Simulation summary

When AuRbI3 (C2/m) is calculated with r²SCAN+rVV10, the lattice constant a is 13.411 Å, the b-axis length is 7.923 Å, the unit-cell edge length c is 8.559 Å and the β angle is 119.11 degrees. Experiment gives it a = 13.447, b = 7.873, c = 8.767 Å (single crystal, 200 K, single-crystal X-ray diffraction, on the paper's own axes).

When chalcopyrite MgSiP2 is calculated with DFT-r2SCAN, the calculated bandgap energy is 1.6 eV. When it is measured, the band gap is 2.34 eV (chalcopyrite, UV-vis-NIR transmittance).

We ran HSEsol on FeSiO3 (Pbca) and found that its spin magnetic moment μS on the iron atom is 3.46 μB.

When Fe7C3 (Pnma) is calculated with r²SCAN+D4, the spin magnetic moment μS on the iron atom is 2.43 μB.

We ran vdW-DF2 on K2Si2O5 (Cc) and found that its cell volume per atom is 16 Å³/atom. In experiments on it, the volume is 15.15 Å³/atom (150 K, diffraction).

We ran r²SCAN+rVV10 on rhombohedral Bi2Te3 and found that its C33 is 32.2 GPa, its C44 is 19.5 GPa and its C66 is 25.6 GPa. Experimentally, it has a C33 of 47.68 GPa (single crystal, 300 K), a C44 of 27.38 GPa (single crystal, 300 K) and a C66 of 23.35 GPa (single crystal, 300 K, sound velocity).

We ran vdW-DF2 on PrPt (Pnma) and found that its cell volume per atom is 27 Å³/atom.

When alpha-GeSe (Pnma) is calculated with RPBE (remark: it relaxed far from the starting structure), the total (electronic + ionic) dielectric constant is 9.

When Zn2Mo3O8 (P63mc) is calculated with vdW-DF-cx, the cell volume per atom is 11 Å³/atom. Measurements on Zn2Mo3O8 (P63mc) find a volume of 11.03 Å³/atom (293 K, diffraction).

When Ba2Cu3O4Cl2 (I4/mmm) is calculated with HSE06+D3, the spin magnetic moment μS on the copper atom is 0.72 μB. In the lab, it shows an ordered moment of 0.58 μB (for Cu, 5 K, neutron powder diffraction).

When Rb2ZrF6 (P-3m1) is calculated with DFT (LDA), the highest zone-centre mode frequency (LO/TO splitting included) is 598 cm-1.

When Bi12GeO20 (I23) (r²SCAN-relaxed geometry) is calculated with PBE0, the calculated minimum direct energy gap is 4.67 eV.

We ran LAK on Heusler SnMnRh2 (Fm-3m) and found that its spin magnetic moment μS on the rhodium atom is 0.61 μB and its spin magnetic moment μS on the manganese atom is 4.08 μB.

When orthorhombic As2O5 is calculated with revTPSS, the cell volume per atom is 12 Å³/atom. When it is measured, the volume is 12.07 Å³/atom (diffraction).

When Ag2GeS3 (Cmc21) is calculated with revPBE, the lattice constant a is 12.140 Å, the b-axis length is 7.139 Å and the unit-cell edge length c is 6.601 Å. In experiments on Ag2GeS3 (Cmc21), a = 11.79, b = 7.075, c = 6.342 Å (powder XRD refinement, on the paper's own axes).

When paraelectric CsH2PO4 is calculated with r²SCANh, the shear modulus (isotropic average) is 10.8 GPa, the isotropic modulus of elasticity E is 28.1 GPa, the effective isotropic Poisson ratio is 0.306, the C11 is 83.2 GPa, the C12 is 12.7 GPa and the C13 is 9.9 GPa.

When Mg2Si (Fm-3m) is calculated with optB88-vdW, the zone-center transverse-optic mode frequency ωTO is 270 cm-1. In experiments on it, the zone-centre TO phonon is 271 cm⁻¹ (300 K, dispersive Fourier reflection spectroscopy).

We ran G₀W₀@HSE06 on In2Ba2Se5 (Pbca) (using the r2SCAN-rVV10 relaxed structure) and found that its calculated minimum direct energy gap is 3.04 eV.

We ran RPBE on orthorhombic MnGdO3 and found that its ΔEf is -2.5 eV atom⁻¹.

We ran PBE+D3 on cubic Laves phase LaAl2 (Fd-3m) and found that its lattice constant a is 8.038 Å. Measurements on LaAl2 (Fd-3m) find a = 8.18 Å (C15 (Cu2Mg type), diffraction).

We ran PBE0 on L12 Rh3Hf and found that its net magnetization is 0.0 μB/atom.

We ran optB88-vdW on BGO (Bi4Ge3O12) and found that its lattice constant a is 10.579 Å. Experiment gives it a = 10.524 Å (diffraction).

We ran revPBE+D3 on perovskite MnNaF3 and found that its spin magnetic moment μS on the manganese atom is 4.17 μB.

When monoclinic Ga2O3 is calculated with r²SCAN0, the total (electronic + ionic) dielectric constant is 10. When Ga2O3 (C2/m) is measured, the static permittivity is 10 (approximate).